CuNi2O4 (Fd-3m), -0.8% biaxial strain in the (001) plane
functional: PBEsol
remark: doubtful
density of states within about 0.4 eV of the Fermi level: 0.559 states/eV per atom
spin polarisation near the Fermi level: 34.66 %
mean in-plane stress, positive in tension: -1.002 GPa

Nb2TiVS8 (Cm), ε_biax = +2% in the (001) plane
functional: PBEsol
density of states within about 0.4 eV of the Fermi level: 0.479 states/eV per atom
spin polarisation near the Fermi level: 21.66 %
largest spin moment on one atom: 0.878 μB
energy relative to the unstrained cell: 8.402 meV/atom
mean in-plane stress, positive in tension: 3.133 GPa

Nb2WVO8 (C2/m), ε_biax = -0.8% in the (100) plane
functional: revPBE
remark: not the ground state
density of states within about 0.4 eV of the Fermi level: 0.527 states/eV per atom
spin polarisation near the Fermi level: 10.74 %
largest spin moment on one atom: 1.791 μB

Si2CGe (Cm), uniaxial [100] strain of -2.4%
functional: GFN1-xTB (tight binding)
density of states within about 0.4 eV of the Fermi level: 0.104 states/eV per atom
energy relative to the unstrained cell: 5.066 meV/atom
uniaxial stress, positive in tension: -4.191 GPa

LaNi3 (R-3m), ε_biax = -1% in the (0001) plane
functional: PBEsol
remark: doubtful
density of states within about 0.4 eV of the Fermi level: 0.811 states/eV per atom

Sn3Ge2C9 (R3m), at 1 GPa
functional: rev-vdW-DF2
density of states within about 0.4 eV of the Fermi level: 0.123 states/eV per atom

NbMnP (Pnma)
functional: PBEsol
density of states within about 0.4 eV of the Fermi level: 0.814 states/eV per atom
spin polarisation near the Fermi level: -40.00 %
largest spin moment on one atom: 1.154 μB
expt.: ordered moment 1.2 μB (orthorhombic Pnma, for Mn, earlier magnetic structure determination)

Sr3Ru2O5Br2 (I4/mmm), ε_biax = +1.5% in the (001) plane
functional: PBE
density of states within about 0.4 eV of the Fermi level: 0.632 states/eV per atom

ZrNb5N6 (R32), ε_biax = +1.5% in the (10-10) plane
functional: PBEsol
remark: doubtful: the average over energy may be far from the value at the Fermi level itself, and can even change the other way
density of states within about 0.4 eV of the Fermi level: 0.286 states/eV per atom

MnFeNi2 (Pmmm), -3.6% biaxial strain in the (001) plane
functional: PBE
density of states within about 0.4 eV of the Fermi level: 0.978 states/eV per atom
largest spin moment on one atom: 2.734 μB

BaVO2S (Pmm2), spins alternating (100) planes
functional: PBEsol
density of states within about 0.4 eV of the Fermi level: 0.453 states/eV per atom
largest spin moment on one atom: 0.587 μB
energy relative to the ferromagnetic start: 35.81 meV per V atom

HfZr2TiSi4 (Pm)
functional: PBE
density of states within about 0.4 eV of the Fermi level: 0.353 states/eV per atom

W4Se3Te5 (Pm)
functional: PBE+D3(BJ)
density of states within about 0.4 eV of the Fermi level: 0.277 states/eV per atom

Zr4S5Te3 (Pm)
functional: r2SCAN+rVV10
density of states within about 0.4 eV of the Fermi level: 0.139 states/eV per atom

Hf2Zr4CO5 (P3m1), fixed Hf2Zr4CN5 cell
functional: PBEsol
density of states within about 0.4 eV of the Fermi level: 0.404 states/eV per atom

Al4B2N3Sb3 (P3m1), fixed Al4B2N3As3 cell
functional: rev-vdW-DF2
density of states within about 0.4 eV of the Fermi level: 0.263 states/eV per atom

TaB2 (P63/mmc)
functional: LDA
density of states within about 0.4 eV of the Fermi level: 0.099 states/eV per atom

Nb3Al3C5 (P63/mmc)
functional: SCAN
density of states within about 0.4 eV of the Fermi level: 0.290 states/eV per atom

W3TiSSe7 (P3m1)
functional: PBE+D3(BJ)
density of states within about 0.4 eV of the Fermi level: 0.186 states/eV per atom

Sn2CuO3 (P4/nmm)
functional: rev-vdW-DF2
density of states within about 0.4 eV of the Fermi level: 0.219 states/eV per atom

Mg5Hg3 (P63/mcm), sheared by +3% between the [1-100] and [11-20] axes
functional: revTPSS
remark: doubtful
density of states within about 0.4 eV of the Fermi level: 0.314 states/eV per atom

Pd2Ni6Ge7Si (Pm), (001)-plane biaxial strain: +1%, cell clamped out of plane
functional: rSCAN
density of states within about 0.4 eV of the Fermi level: 0.298 states/eV per atom

W3MoSi8 (C2/m), at 2 GPa
functional: optB88-vdW
density of states within about 0.4 eV of the Fermi level: 0.130 states/eV per atom

Nb3VO8 (Cmmm)
functional: PBE
density of states within about 0.4 eV of the Fermi level: 0.469 states/eV per atom
spin polarisation near the Fermi level: 32.25 %
largest spin moment on one atom: 1.969 μB